First-principles data

CoPt3, (111) film, about 11 Å thick, with Ti for the outermost Co by DFT-PBEsol -> calculated VBM–CBM gap 0.00 eV
Mg<sub>3</sub>Se<sub>2</sub>S in Pm by DSH -> calculated VBM–CBM gap 4.62 eV
TiRu<sub>3</sub>Al<sub>2</sub> in Cmmm by hybrid DFT (HSE06) -> calculated VBM–CBM gap 0.00 eV
MnPd<sub>10</sub> in C2/m by hybrid DFT (HSE06) -> calculated VBM–CBM gap 0.00 eV
EuCo<sub>2</sub>Si<sub>2</sub> in I4/mmm by hybrid DFT (HSE06) -> calculated VBM–CBM gap 0.00 eV [experiment: band gap 0 eV (a metal, no gap)]
PdPtSb<sub>2</sub>(10-10) in P-3m1, film 3.6 angstroms in thickness by PBEsol+DMFT -> calculated VBM–CBM gap 0.00 eV
InTiF<sub>5</sub>(010) in Imm2, film 4.5 angstroms in thickness by hybrid DFT (HSE06) -> calculated VBM–CBM gap 3.52 eV
t-hafnium dioxide(101), film 8.8 angstroms in thickness by hybrid DFT (HSE06) -> calculated VBM–CBM gap 5.96 eV [experiment: bulk HfO2 (monoclinic, P21/c): band gap 5.8 eV]
MnIr<sub>2</sub>Al<sub>4</sub>(0001) in R-3m, film 6.7 angstroms in thickness by DFT (r2SCAN) -> calculated VBM–CBM gap 0.00 eV
SnGe in P63/mmc, (0001) surface, 21.2 Å film, hydrogen-capped by TM -> calculated VBM–CBM gap 0.00 eV
Hf<sub>2</sub>Ru in I4/mmm by WC -> calculated VBM–CBM gap 0.00 eV
AuClF in C2/c by optB88-vdW -> calculated VBM–CBM gap 0.00 eV
Ag<sub>2</sub>PbTe<sub>3</sub> in Cm by hybrid DFT (HSE06) -> calculated VBM–CBM gap 0.00 eV
Ga<sub>2</sub>Ge<sub>2</sub>O<sub>7</sub>(010) in P2<sub>1</sub>/c, film 9.7 angstroms in thickness by hybrid DFT (HSE06) -> calculated VBM–CBM gap 3.77 eV
Ti<sub>6</sub>ZnAs<sub>2</sub>(10-10) in P-62m, film 5.9 angstroms in thickness by hybrid DFT (HSE06) -> calculated VBM–CBM gap 0.00 eV
Ga<sub>4</sub>BP<sub>4</sub>Sb(11-20) in R3m, film 3.8 angstroms in thickness by HISS -> calculated VBM–CBM gap 2.26 eV